Calculated properties

[PBEsol] monoclinic V2Mn2O7 (C2/c): cell volume per atom = 13.4 Å3/atom; vs experimental value: V2Mn2O7 (C2/m): volume 12.85 Å³/atom (diffraction)
[PBEsol] tetragonal AuCuCs2Cl2Br4 (I4/mmm), under uniaxial strain of -2% in the [100] direction: cell volume per atom = 30.0 Å3/atom
[PBEsol] orthorhombic GaSc2Sb (Cmcm): cell volume per atom = 22.0 Å3/atom
[PBEsol] tetragonal NiPd3Mn4 (I4/mmm): cell volume per atom = 13.8 Å3/atom
[PET-OMat-S (machine-learned potential)] cubic MnUBa2O6 (Fm-3m): cell volume per atom = 15.7 Å3/atom
[PET-OMat-S (machine-learned potential)] trigonal BiIn5Ag2Ni2 (P3m1): cell volume per atom = 21.8 Å3/atom
[r²SCAN] monoclinic NbMo2WO8 (P2/m): cell volume per atom = 11.2 Å3/atom
[HSE06] Cd2HgMgTe4 (Cm): cell volume per atom = 34.9 Å3/atom